We ran GGA-PBEsol on Zn2SSe [P3m1] (-1.5% uniaxial strain along [0001]) and found that its lattice constant a is 3.896 Å, its lattice constant c is 6.284 Å, its density is 4.861 g/cm³, its mean distance to the nearest neighbour is 2.344 Å, its shortest distance from Se to its first shell of neighbours is 2.408 Å and its longest distance from Se to its first shell of neighbours is 2.432 Å.
We ran rigid-ion Morse (force field) on MgZnO2 [P-4m2] (-0.5% (001) biaxial strain) and found that its lowest optical phonon at the zone centre (negative if imaginary) is 194.7 cm⁻¹.
When MgIr2Al [Fm-3m] is calculated with GGA-PBEsol, the volume is 13.8 Å³ per atom.
When PdRu3SiGe3 [Pm] is calculated with GGA-PBE, the volume is 15.2 Å³ per atom.
We ran MACE-MPA-0 (machine-learned potential) on MnCo2Ni [P4/mmm] and found that its bulk modulus is 171 GPa.
We ran GGA-PBE on Pb2ZrTiO6 [Pmm2] (+4.5% shear strain between [001] and [100]) and found that its mean distance to the nearest neighbour is 2.021 Å, its shortest distance from Zr to its first shell of neighbours is 1.964 Å and its longest distance from Zr to its first shell of neighbours is 2.126 Å.
We ran PET-MAD-S 1.6 (machine-learned potential) on CuAl5 [P-3m1] (in the TiAl5 lattice) and found that its bulk modulus is 71 GPa.
We ran GGA-PBEsol on yttrium tantalate (YTaO4) [P-4m2] and found that its volume is 11.2 Å³ per atom. As measured, YTaO4 (P2/c) has a volume of 12.22 Å³/atom (diffraction).
When MnCo [P4/mmm] (-2% (110) biaxial strain) is calculated with GGA-PBE, the net moment is 0.45 μB per atom.
When Cu7Al2Ga2 [P-6m2] is calculated with MACE-MPA-0 (machine-learned potential), the shear modulus (Hill average) is 41.06 GPa, the Young's modulus (Hill average) is 109.6 GPa, the elastic constant C11 is 190.3 GPa, the elastic constant C12 is 100.0 GPa, the elastic constant C13 is 48.78 GPa and the elastic constant C33 is 220.3 GPa.
When Hf3Co4Ni2Si6 [F222] is calculated with PW91, the density of states within about 0.4 eV of the Fermi level is 0.622 states/eV per atom.
We ran GGA-PBE on CuGaSeTe [Cc] (+2% (100) biaxial strain) and found that its volume is 26.1 Å³ per atom.
When Zr2NbN3 [C2/c] is calculated with MACE-MPA-0 (machine-learned potential), the volume is 11.8 Å³ per atom.
When Ga3AsSb2 [I-4m2] (ε_[001] = +2.4%, uniaxial) is calculated with GGA-PBEsol (remark: without LO-TO splitting), the top optical phonon is 236 cm⁻¹.
We ran revPBE on BiPd [P63/mmc] and found that its density of states within about 0.2 eV of the Fermi level is 0.461 states/eV per atom and its mean Fermi velocity is 8.522 10⁵ m/s.
We ran SevenNet-0 (machine-learned potential) on La2AlLuO6 [Pm] and found that its shear modulus (Hill average) is 38.28 GPa, its Young's modulus (Hill average) is 101.6 GPa, its Poisson's ratio (Hill average) is 0.327, its longitudinal speed of sound in a polycrystal is 5.095 km/s, its transverse speed of sound in a polycrystal is 2.586 km/s and its elastic Debye temperature is 337.6 K.